Simulation summary

compound; space group; theory; cell volume per atom [Å³/atom]; experiment
Cl2 Cu2 Se1; C2/c; r2SCAN; 19.4; -
Li2 Se4 Tl2 U1; C2/m; r²SCAN+rVV10; 25.7; -
As1 Cs2 Rb1; P6₃/mmc; r²SCAN+rVV10; 44.8; -
Ag1 Au3 In1; P2₁/m; r2SCAN; 18.2; -
Br3 I3 Zr2; P-62m; r²SCAN+rVV10; 35.4; -
N1 Pd2 Ti4; Fd-3m; r2SCAN; 14.1; -
Ba3 S9 U2 V1; P-3m1; r²SCAN+rVV10; 25.5; -
AcCdBiO; P4/nmm; r²SCAN+rVV10; 24.9; -
Ag3 Ge1 Te4; I-42m; r²SCAN+rVV10; 30.5; -
Al2 Ge2 Zr1; Cmcm; r2SCAN; 17.4; -
Ta4CoSi; P4/mcc; r2SCAN; 15.8; -
Ga1 La2 Zn3; Fmmm; r2SCAN; 23.3; -
O6 Pt2 Zn1; P-31m; r2SCAN; 10.9; -
C₁₄H₂₀N₂O₂S; P-1; r²SCAN+rVV10; 9.1; -
La2 Pd1 Ru1; Amm2; r2SCAN; 24.4; -
Cs1 F3 O2 W1; Imma; r2SCAN; 18.5; -
Al1 Pt2 Zr1; P6₃/mmc; r2SCAN; 17.2; -
Mg3 Mn1 O4; Pmmm; r²SCAN+U; 9.8; -
LaErS3; Pnma; r2SCAN; 23.6; volume 23.38 Å³/atom (193 K, diffraction)
Ag1 In14 Mg1; P4/mmm; r2SCAN; 25.1; -
Cl4 Cs1 I1; C2/c; r²SCAN+rVV10; 32.7; -
Al1 Mg1 Pd1; Pnma; r2SCAN; 16.6; -
Ba6 Br1 Cl3 P2; C2/m; r²SCAN+rVV10; 33.7; -
C₂H₁₀AlB₅N₂O₁₀; Pc; r²SCAN+rVV10; 9.1; volume 9.34 Å³/atom (293 K, diffraction)